DFT results

Q: What does r²SCAN+rVV10 give for layered hexagonal (held flat) AlN with Mg on 25% of the cation sites and Zr on 25% of the cation sites, with the dopants filling whole columns along c (no applied stress or strain, modeled with an Al24Mg12Zr12N48 cell) (remark: not checked against measurements)?
A: The a is 3.458 Å and the cell length c is 4.440 Å.

Task: estimate the r²SCAN+rVV10 result for ZB AlN containing 8.33% gallium and 8.33% yttrium (cation basis) (stress-free, Al40Ga4Y4N48 SQS supercell, one configuration) (remark: not checked against measurements).
Answer: a 4.448 Å

Task: estimate the r²SCAN result for wz-GaN with a cation-site Cr concentration of 8.33% (stress-free, Ga44Cr4N48 SQS supercell, one configuration) (remark: not checked against measurements).
Answer: a 3.191 Å and cell length c 5.183 Å

Task: estimate the PBEsol result for layered hexagonal AlN co-doped with 8.33 cat% Mg and 8.33 cat% Sn, held flat (stress-free, Al40Mg4Sn4N48 SQS supercell, one configuration) (remark: not checked against measurements).
Answer: a 3.351 Å and cell length c 4.251 Å

Task: estimate the RPBE result for tantalum disilicide (TaSi2) (P6222) (C40-type structure).
Answer: lattice constant a 4.826 Å and cell length c 6.623 Å
Experimentally, it has a = 4.77, c = 6.55 Å.

Task: estimate the r²SCAN result for rock salt ZnO with Y on 12.5% of the cation sites and compensating vacancies on 6.25% of the cation sites (stress-free, one quasi-random Zn39Y6O48 cell) (remark: not checked against measurements).
Answer: a 4.355 Å

Task: estimate the LDA result for rock salt AlN with Sr on 8.33% of the cation sites and Si on 8.33% of the cation sites (stress-free, one quasi-random Al40Sr4Si4N48 cell) (remark: not checked against measurements).
Answer: a 4.138 Å

Q: What does PBEsol give for B1-phase GaN with Be occupying 8.33% and Ge occupying 8.33% of cation sites (stress-free, Ga40Be4Ge4N48 SQS supercell, one configuration) (remark: not checked against measurements)?
A: The a is 4.211 Å.

Task: estimate the LDA result for zinc blende AlN with Sr on 8.33% of the cation sites and Ge on 8.33% of the cation sites (stress-free, one quasi-random Al40Sr4Ge4N48 cell) (remark: not checked against measurements).
Answer: a 4.436 Å

Task: estimate the r²SCAN+rVV10 result for perovskite SrZrO3 with 1 Bi for Sr and 1 Li for Sr in 8 formula units (lowest arrangement found, stress-free, space group Pm, pseudocubic axes a ≤ b ≤ c) (remark: not checked against measurements; another form of the cell is lower in this method).
Answer: lattice constant a 4.070 Å, lattice parameter b 4.087 Å, unit-cell dimension c 4.092 Å, cell volume divided by the number of formula units 68.05 Å^3, average M–X–M angle between connected octahedra 152.7 ° and largest deviation of α, β or γ from 90° 0.8 °

Q: What does LDA give for polar orthorhombic (Pca21) ZrO2 with Sn on 6.25% of the cation sites ((001) film at -2% biaxial strain, one quasi-random Zr30Sn2O64 cell) (remark: not checked against measurements)?
A: The a is 5.112 Å, the lattice constant b is 4.914 Å and the cell length c is 5.104 Å.

Task: estimate the PBEsol result for layered hexagonal (held flat) Al0.75Sc0.25N with Hf on 2.08% of the cation sites and C on 2.08% of the anion sites (stress-free, one quasi-random Al35Sc12HfCN47 cell) (remark: not checked against measurements).
Answer: a 3.411 Å and cell length c 4.263 Å

Task: estimate the HSE06 result for w-Zn0.67Mg0.33O with 4.17% La and 2.08% compensating vacancies on the cation sublattice (stress-free, Zn29Mg16La2O48 SQS supercell, one configuration) (remark: not checked against measurements).
Answer: a 3.302 Å and cell length c 5.148 Å

Task: estimate the LDA result for TiO2:Pb,Ta (rutile, 1 Pb_Ti + 2 Ta_Ti in 16 f.u.) (lowest-energy config. found, stress = 0, SG P1, ideal rutile axes, a ≤ b) (remark: not checked against measurements; the rutile cell can't hold a distortion that may lower it).
Answer: lattice constant a 4.612 Å, lattice parameter b 4.620 Å, unit-cell dimension c 2.986 Å, cell volume divided by the number of formula units 31.81 Å^3 and largest deviation of α, β or γ from 90° 0.7 °

Task: estimate the PBEsol result for B1-phase GaN with Be occupying 8.33% and Hf occupying 8.33% of cation sites (stress-free, Ga40Be4Hf4N48 SQS supercell, one configuration) (remark: not checked against measurements).
Answer: a 4.254 Å

Q: What does r²SCAN give for ZrO2 (polar orthorhombic Pca2₁) doped with Y on 12.5% of the cation sublattice and charge-balanced by vacancies on 3.12% of O sites ((001) thin film under -2% biaxial strain, one quasirandom Zr28Y4O62 supercell) (remark: not checked against measurements; a more distorted form of the stress-free polar phase is lower)?
A: The a is 5.192 Å, the lattice constant b is 5.010 Å and the cell length c is 5.236 Å.

Q: What does r²SCAN give for zinc-blende-type ZnO alloyed with La, with cation-site fractions of 8.33% La and 4.17% compensating vacancies (stress-free, Zn42La4O48 SQS supercell, one configuration) (remark: not checked against measurements)?
A: The a is 4.605 Å.

Q: What does PBEsol give for rock salt GaN with Ca on 25% of the cation sites and Sn on 25% of the cation sites (stress-free, one quasi-random Ga24Ca12Sn12N48 cell) (remark: not checked against measurements)?
A: The a is 4.537 Å.

Q: What does r²SCAN+rVV10 give for anatase TiO2 co-doped with 1 In and 1 V on Ti sites per 16 formula units (minimum-energy configuration among those examined, symmetry P1, at zero applied stress, ideal anatase axes ordered a ≤ b) (remark: not checked against measurements)?
A: The lattice constant a is 3.783 Å, the lattice parameter b is 3.789 Å, the unit-cell dimension c is 9.628 Å, the cell volume divided by the number of formula units is 34.51 Å^3 and the largest deviation of α, β or γ from 90° is 0.4 °.

Q: What does r²SCAN+rVV10 give for Ca-Zr co-doped wurtzite GaN with 16.7% Ca and 16.7% Zr on the cation sites ((0001) thin film under 0% biaxial strain, one quasirandom Ga32Ca8Zr8N48 supercell) (remark: not checked against measurements)?
A: The a is 3.356 Å and the cell length c is 5.291 Å.

Task: estimate the r²SCAN+rVV10 result for layered hexagonal GaN co-doped with 8.33 cat% Ca and 8.33 cat% Zr, held flat (-2% biaxial strain relative to the wurtzite phase's (0001) plane, one Ga40Ca4Zr4N48 SQS cell) (remark: not checked against measurements).
Answer: a 3.201 Å and cell length c 5.454 Å

Q: What does LDA give for perovskite-type BaZrO3 in which tantalum replaces 1 of the zirconium atoms and nitrogen replaces 1 of the oxygen atoms in 8 formula units (lowest-energy configuration found, zero stress, space group P4, pseudocubic axes with a ≤ b ≤ c) (remark: not checked against measurements)?
A: The lattice constant a is 4.123 Å, the lattice parameter b is 4.123 Å, the unit-cell dimension c is 4.164 Å, the cell volume divided by the number of formula units is 70.79 Å^3 and the average M–X–M angle between connected octahedra is 172.5 °.

Task: estimate the LDA result for layered hexagonal AlN co-doped with 8.33 cat% Mg and 8.33 cat% Ti, held flat (+1% biaxial strain relative to the wurtzite phase's (0001) plane, one Al40Mg4Ti4N48 SQS cell) (remark: not checked against measurements).
Answer: a 3.162 Å and cell length c 4.307 Å

Task: estimate the r²SCAN+rVV10 result for rock salt AlN with Ca on 12.5% of the cation sites and Sn on 12.5% of the cation sites (stress-free, one quasi-random Al36Ca6Sn6N48 cell) (remark: not checked against measurements).
Answer: a 4.237 Å